{"formula": "CsRb2AuF4", "sg": "Imm2", "xc": "PBE0", "calculated bandgap energy [eV]": 3.51}
{"formula": "MnSbO2I", "sg": "P21/m, #11", "case": "constrained to the CdSbO2I lattice", "xc": "PBEsol+SOC", "calculated bandgap energy [eV]": 1.60}
{"formula": "HfZrTa2Ge2", "sg": "I4mm, #107", "xc": "HSE12s", "atomic volume [Å3/atom]": 18.4}
{"formula": "Hf3TeSe", "sg": "Cmcm, #63", "xc": "rVV10", "density of states within about 0.4 eV of the Fermi energy [states/eV per atom]": 0.513, "arithmetic mean of the Voigt and Reuss shear moduli [GPa]": 30.44, "E_VRH [GPa]": 76.07, "ω_max(Γ) of the simulation cell [cm⁻¹]": 187.5, "excess enthalpy over a mechanical mixture of I4/mmm Hf3Te2 and I4/mmm Hf3Se2 [meV atom⁻¹]": 7.417, "Voigt-Reuss-Hill Poisson ratio ν_VRH": 0.249}
{"formula": "BaPd2Pt2Ag", "sg": "Imm2, #44", "xc": "PBEsol+U+SOC", "density of states within about 0.2 eV of the Fermi energy [states/eV per atom]": 0.547}
{"formula": "V3B4", "sg": "Immm, #71", "xc": "AM05", "density of states within about 0.2 eV of the Fermi energy [states/eV per atom]": 0.412}
{"formula": "aluminum antimonide (AlSb)", "experiment": "volume 28.86 Å³/atom (diffraction)", "xc": "revTPSS", "atomic volume [Å3/atom]": 29.5}
{"formula": "VGaO2", "sg": "R-3m, #166", "xc": "MACE-MPA-0 (machine-learned potential)", "remark": "doubtful: it relaxed to a cell whose proportions differ from the given one's by over 8%", "c44 [GPa]": 45.53, "Voigt-Reuss-Hill Poisson ratio ν_VRH": 0.239, "longitudinal wave velocity of the polycrystalline aggregate [km/s]": 5.653, "isotropic aggregate VS [km/s]": 3.309, "Debye temperature from elastic wave velocities [K]": 469.0}
{"formula": "Ti5Ni3", "sg": "P4/mmm, #123", "xc": "HSE06", "calculated bandgap energy [eV]": 0.00}
{"formula": "MgNdCo2P2", "sg": "P-3m1, #164", "xc": "BEEF-vdW", "E_form [eV per atom]": -0.74}
{"formula": "Ag2LaCu", "sg": "F-43m, #216", "xc": "MACE-MPA-0 (machine-learned potential)", "E_form [eV per atom]": -0.12}
{"formula": "CdSnSSe", "sg": "R-3m", "case": "on the lattice of PbSnSSe", "xc": "HSE06", "calculated smallest direct gap [eV]": 1.074}
{"formula": "AsAt3", "sg": "R-3, #148", "case": "6 GPa", "xc": "HSE06+D3", "lowest zone-center optical phonon frequency (negative if imaginary) [cm⁻¹]": 42.02}
{"formula": "MgZr3", "sg": "I4/mmm", "case": "+0.75% biaxial strain in the (001) plane", "xc": "HSE06", "remark": "without LO-TO splitting", "ω_max(Γ) [cm⁻¹]": 259}
{"formula": "NbHfAl", "sg": "Imma, #74", "xc": "HSE06", "lowest zone-center optical phonon frequency (negative if imaginary) [cm⁻¹]": -88.22}
{"formula": "HfVGe", "sg": "P4/nmm, #129", "xc": "r2SCAN", "density of states within about 0.2 eV of the Fermi energy [states/eV per atom]": 0.378, "orientationally averaged unscreened plasma frequency [eV]": 3.849, "ħω_p,ab [eV]": 4.296, "c-axis unscreened plasma energy [eV]": 2.741, "(ρλ)_avg over directions [10⁻¹⁶ Ω m²]": 17.00, "basal-plane ρλ [10⁻¹⁶ Ω m²]": 13.74}
{"formula": "kesterite copper zinc tin sulfide", "case": "uniaxially strained by -4.5% along [001]", "experiment": "unstrained Cu2ZnSnS4 (I-4): thermal conductivity 4.72 W/(m K) (300 K), thermal conductivity 5.1 W/(m K) (single crystal, 295 K, 3-omega method)", "xc": "PET-OMat-S+D3(BJ) (machine-learned potential)", "Tr(κL)/3 at 300 K [W/m-K]": 9.037, "κL perpendicular to c at 300 K [W/m-K]": 9.313, "lattice thermal conductivity in the c direction at 300 K [W/m-K]": 8.486, "directionally averaged lattice thermal conductivity at 300 K without isotope scattering [W/m-K]": 9.202}
{"formula": "CsLiNiF6", "sg": "P312, #149", "xc": "SCAN", "remark": "doubtful", "harmonic average of the effective mass of holes over crystal directions [m_e]": 7.280}
{"formula": "CuIn3Sb2Te2", "sg": "P-4m2, #115", "case": "uniaxially strained by -1% along [100]", "xc": "PBEsol", "ΔE vs. the undeformed cell [meV atom⁻¹]": 0.486, "axial stress under uniaxial loading (tensile positive) [GPa]": -0.521}
{"formula": "titanium mononitride (TiN)", "sg": "Pm-3m, #221", "experiment": "TiN (Fm-3m): plasma energy 7 eV", "xc": "PBEsol", "spin polarization near the Fermi level [%]": -12.54, "largest on-site spin moment [μB]": 0.134, "orientationally averaged unscreened plasma frequency [eV]": 4.032, "(ρλ)_avg over directions [10⁻¹⁶ Ω m²]": 9.987}
{"formula": "GeSn2Si", "sg": "Cm, #8", "xc": "HSE06", "atomic volume [Å3/atom]": 29.5}
{"formula": "ReNi5", "sg": "P-62m, #189", "xc": "HSE06", "atomic volume [Å3/atom]": 11.0}
{"formula": "double perovskite K2LiAlH6", "xc": "SevenNet-l3i5 (machine-learned potential)", "atomic volume [Å3/atom]": 12.0}
{"formula": "In2AsSb", "sg": "Pmm2, #25", "xc": "PBEsol", "remark": "without LO-TO splitting", "ω_max(Γ) [cm⁻¹]": 212}